Computed values

Within PET-MAD-S 1.6 (machine-learned potential), Ga2Al3N5 (space group I4/mmm) is found to have a direction-averaged lattice contribution to the thermal conductivity at 300 K of 19.37 W/(m·K), a lattice contribution to the thermal conductivity normal to the c axis at 300 K of 21.38 W/(m·K) and an average lattice thermal conductivity of the isotopically pure crystal at 300 K of 19.46 W/(m·K).
Within r²SCAN, CdAl$_4$As$_4$Se (space group R3m) is found to have a min. optical phonon freq. at Γ (imag. as negative) of 37.25 1/cm, a direction-averaged lattice contribution to the thermal conductivity at 300 K of 15.62 W/(m·K), a lattice contribution to the thermal conductivity normal to the c axis at 300 K of 20.93 W/(m·K) and an average lattice thermal conductivity of the isotopically pure crystal at 300 K of 15.76 W/(m·K).
Within GGA-PBEsol, BaAu$_2$Sn (space group R$\bar{3}$m) is found to have a compression modulus of 52 GPa.
Within r²SCAN, InAl$_3$N$_3$As (space group P3m1) is found to have a formation enthalpy of -0.7 eV/atom.
Ag$_2$ZnSiSTe$_3$ (space group Cm) was studied in PBEsol+U, where its volume per atom equals 26 Å³/atom.
SrYAu$_2$Cu$_2$ (space group P$\bar{3}$m1) was studied in GGA-PBEsol, where its density of states within about 0.2 eV of the Fermi energy equals 0.595 states/eV per atom, its G$_{VRH}$ equals 19.88 GPa, its VRH Young's modulus equals 54.45 GPa, its second-order elastic constant C$_{11}$ equals 115.0 GPa, its second-order elastic constant C$_{12}$ equals 84.83 GPa and its second-order elastic constant C$_{13}$ equals 45.41 GPa.
PbGeTe$_4$ (space group I422) (ε$_{biax}$ = +1% in the (001) plane) was studied in r²SCAN, where its lattice parameter along the a axis equals 6.987 Å, its lattice parameter c equals 7.782 Å, its crystal density equals 6.907 g/cm^3, its nearest-neighbor distance averaged over all atoms equals 2.964 Å, its shortest Te–X distance (X in the first shell) equals 2.784 Å and its maximum first-shell bond length around tellurium equals 2.784 Å.
Within GGA-PBEsol, Ca2AuN (space group R-3m) is found to have a volume per atom of 20 Å³/atom. When Ca2AuN (Cmcm) is measured, the volume is 19.89 Å³/atom (diffraction).
Within r²SCAN, Ta2CuAl3 (space group R-3m) is found to have a crystal density of 9.438 g/cm^3, a nearest-neighbor distance averaged over all atoms of 2.612 Å, a lattice parameter along the a axis of 5.097 Å, a lattice parameter c of 11.88 Å and an avg. NN distance at the Cu site (6 neighbors) of 2.467 Å.
Pb$_4$S$_2$SeTe (space group P4mm) (+3% [100] uniaxial strain) was studied in PET-OMAD-S (machine-learned potential), where its volume per atom equals 29 Å³/atom.
KLaHf$_2$O$_6$ (space group P4/mmm) was studied in DD-r2SCANH, where its theoretical band gap equals 5.8 eV.
Y2S2Se (space group Immm) (+6.75% shear strain between [010] and [100]) was studied in r²SCAN, where its min. optical phonon freq. at Γ (imag. as negative) equals 65.50 1/cm.
Within HSEsol, Cd2Be3S3Se2 (space group Imm2) is found to have a theoretical band gap of 2.8 eV.
Within r²SCAN, YScPd$_2$Ga$_2$ (space group P$\bar{3}$m1) is found to have an out-of-plane (c-axis) ρλ product of 10.33 10⁻¹⁶ Ω m².
Within DFT-LDA, InGa$_3$P$_2$Sb$_2$ (space group P$\bar{4}$m2) is found to have a volume per atom of 25 Å³/atom.
ZrTe (space group P$\bar{6}$m2) was studied in r²SCAN, where its second-order elastic constant C$_{33}$ equals 200.3 GPa, its second-order elastic constant C$_{44}$ equals 102.9 GPa, its ν (Hill average) equals 0.252, its polycrystalline P-wave velocity equals 4.888 km/s, its speed of sound (shear waves, polycrystal) equals 2.815 km/s and its θ$_D$ from elastic constants equals 321.4 K.